Computed values

CuAu-ordered AsGa2P in P-4m2, neutral Cu interstitial, supercell size: 32 atoms by LDA → largest host-atom relaxation distance 0.067 angstrom
hexagonal Al6NiRu in P-6m2, neutral Al vacancy defect (next to 3 Ru), supercell size: 32 atoms by PBE → DOS within ~0.4 eV of E_F 0.298 states/eV per atom
orthorhombic GeO4Si in C222_1, (110)-oriented surface, film thickness 10.0 Å by PW91 → CBM depth below vacuum 4.1 eV
InAl2As3 in Imm2, (010) surface, 12.4 Å film by RPBE+D3 (remark: doubtful: it includes the strain energy of another functional's geometry) → surface energy per unit area 0.9 J/m^2
tetragonal Li3PSe4 in I-42m by PET-OMat-S+D3(BJ) (machine-learned potential) → average volume per atom 22 Å3/atom
LaGaTe3 in P3m1, neutral Te interstitial, 35-atom cell, from the pure elements by MACE-MPA-0 (machine-learned potential) (remark: doubtful: it includes the strain energy of another functional's geometry) → formation energy 1.0 eV
InGa2Al2As5 in Cm, (010) surface, 8.2 Å film by LDA → surface energy per unit area 0.8 J/m^2
2H-S2Ta, 2D sheet, 3-layer slab by vdW-DF-cx → WF 6.0 eV [measured: S2Ta (P63/mmc): work function 5.6 eV]
Rb2LiFeF6 in P-3m1 by PBE (remark: without LO-TO splitting) → maximum zone-center phonon frequency (no LO-TO splitting) 551 cm-1
4H-BaO3Ru in P6_3/mmc, neutral Ba vacancy defect (site 2 of 2), supercell size: 40 atoms by PBEsol (remark: doubtful) → DOS within ~0.4 eV of E_F 0.590 states/eV per atom
Pd2GeSi in Pmn21, (100) surface, 5.2 Å film by PBEsol → WF 4.6 eV
cubic Fe in Fm-3m, (111)-oriented surface, film thickness 17.7 Å by EAM (force field) → surface energy per unit area 2.2 J/m^2 [measured: Fe (phase not stated): mean surface energy 1.95 J/m² (solid-vapor surface)]
orthorhombic C4Cr3V in Pmmm, Mn at the Cr position (site 1 of 2), sublattice concentration 1/12 by PBE (remark: doubtful: the cells may differ in a second way, such as a distortion that only some of them made, so their differences needn't come from the stated change) → a 2.918 angstrom, cell length b 4.134 angstrom, c lattice constant 5.792 angstrom, average distance from the dopant site to its 6 nearest neighbors 2.057 angstrom, per-atom volume change ΔV/V_0 0.842 %
tetragonal MoO5P in P4/n, Si at the P position, sublattice concentration 1/4 by r2SCAN → total spin moment m_s of the cell 3 Bohr magnetons, largest local spin magnetic moment μ_spin 0.657 Bohr magnetons
trigonal HfTe4Ti in P-3m1, neutral H interstitial, supercell size: 24 atoms by PBE+D3(BJ) → largest host-atom relaxation distance 0.253 angstrom
GeP2Si, Se at the P position (site 5 of 6) in a sheet, Se doping level: 8.33% by PBE (remark: doubtful) → WF 4.1 eV
hexagonal CaPd5 in P6/mmm, Sr at the Ca position, +1.6% (0001) epitaxial strain, dopant fraction 1/6 by PBEsol → substitution energy -0.1 eV
monoclinic AlGaPSb in Cm, neutral P antisite on the Sb site, 36-atom supercell, -1.5% in-plane biaxial strain, (10-10)-oriented in the ordered crystal's frame by HSE06@PBE → calculated largest E_g near the Fermi energy 0.969 eV, calculated occupied-unoccupied gap 0.969 eV
monoclinic C3GeSi3Sn in Cm by LDA (remark: doubtful: it includes the strain energy of another functional's geometry) → E_f 0.3 eV/atom
cubic B4P3Sb in P-43m by PBEsol → average volume per atom 13 Å3/atom
monoclinic Cd3SeTe2 in C2, neutral Cu interstitial, supercell size: 24 atoms by r2SCAN → DOS within ~0.4 eV of E_F 0.160 states/eV per atom
Mo2N in R-3m by r2SCAN → DOS within ~0.2 eV of E_F 0.548 states/eV per atom, average v_F 4.048 10⁵ m/s
monoclinic Ca2N2W in C2/m by PBE → calculated electronic band gap 0.0 eV
ilmenite-type MgO3Sn in R-3, (0001)-oriented surface, film thickness 18.8 Å by PBE → CBM depth below vacuum 3.2 eV